Calculated properties

crystal	space group	case	method	remark	result	measured
L12 Mn3Ir	Pm-3m	-	MS2	-	volume 12.4 Å³ per atom	-
GdN	Fm-3m	-	DFT (LDA)	-	calculated band gap 0.00 eV	GdN (Fm-3m): band gap = 0.95 eV (film, 95 nm, optical absorption)
L21 Ni2TiSn	-	-	HSEsol	-	lattice constant a 5.999 Å	a = 6.095 Å (full-Heusler cubic, powder)
tetragonal scheelite BVO	-	-	MS2	-	calculated least direct gap 2.36 eV	-
alpha-Sm	R-3m	-	vdW-DF2	-	longitudinal speed of sound 3.05 km/s; transverse speed of sound 1.73 km/s; Debye temperature 174 K	longitudinal speed of sound = 2.89 km/s, transverse speed of sound = 1.64 km/s, Debye temperature = 169 K (low-temperature limit)
CdI2-type titanium dichloride	-	-	vdW-DF2	it relaxed far from the starting structure	lattice constant a 3.707 Å; lattice constant c 5.973 Å	a = 3.561, c = 5.875 Å
rock-salt potassium bromide	-	-	AM05	without LO-TO splitting	highest zone-center phonon frequency 98 cm⁻¹	KBr (Fm-3m): highest zone-centre phonon = 115 cm⁻¹ (film, far-infrared transmission)
tetragonal LaAgSb2	P4/nmm	-	DFT (LDA)	-	formation energy -0.78 eV per atom	-
tetragonal KAg2SbS4	I-42m	-	PBE0	-	volume 26.1 Å³ per atom	volume = 25.01 Å³/atom (diffraction)
tetragonal HfAu	P4/nmm	-	r2SCAN+rVV10, corrected for spin-orbit coupling	-	formation energy -0.61 eV per atom	-
fluorite-type lanthanum dihydride	-	-	HSE06+D3	-	formation energy -0.77 eV per atom	formation enthalpy = -49.6 kcal/mol (from dissociation pressures)
Tl2Ba2CaCu2O8	I4/mmm	-	PBE+D3	-	longitudinal speed of sound 4.54 km/s; transverse speed of sound 2.53 km/s; Debye temperature 340 K	Debye temperature = 254 K
tetragonal bismuth oxide bromide	P4/nmm	-	HSE06+D3	-	lattice constant a 3.887 Å; lattice constant c 7.928 Å	a = 3.929, c = 8.115 Å (powder XRD)
trigonal CaZn2N2	P-3m1	-	B3LYP	-	calculated band gap 2.12 eV	band gap = 1.9 eV (crystalline CaZn2N2, powder, 300 K, optical absorption)
cubic platinum diarsenide	Pa-3	structure relaxed at the r²SCAN level	r2SCANh	-	calculated band gap 0.69 eV	band gap = 0.55 eV
rock-salt lanthanum monosulfide	-	-	HSEsol	the same as its TO mode, since it is a metal in this method	LO phonon at Γ 274 cm⁻¹	-
Ruddlesden-Popper strontium orthotitanate	I4/mmm	-	r2SCANh	-	volume 13.5 Å³ per atom	volume = 13.58 Å³/atom (diffraction)
monoclinic LuCd4O(BO3)3	Cm	structure relaxed at the r²SCAN level	CAM-B3LYP	-	calculated least direct gap 7.06 eV	-
eta-carbide-type Ti4Ni2O	-	-	PBE+D3	-	formation energy -1.10 eV per atom	-
α-cesium chloride	-	-	r2SCAN+D3	-	TO phonon at Γ 101 cm⁻¹	zone-centre TO phonon = 98.4 cm⁻¹ (infrared absorption)
pyrochlore yttrium dititanate	-	-	vdW-DF3-opt2	-	calculated band gap 2.84 eV	-
orthorhombic lithium perchlorate	Pnma	-	PBE0	-	volume 12.2 Å³ per atom	volume = 12.05 Å³/atom (diffraction)
tetragonal neodymium tetraboride	P4/mbm	-	SCAN	-	volume 10.7 Å³ per atom	volume = 10.56 Å³/atom (diffraction)
rock-salt rubidium hydride	-	-	DFT-PBEsol	-	volume 26.0 Å³ per atom	volume = 27.35 Å³/atom (298 K, diffraction)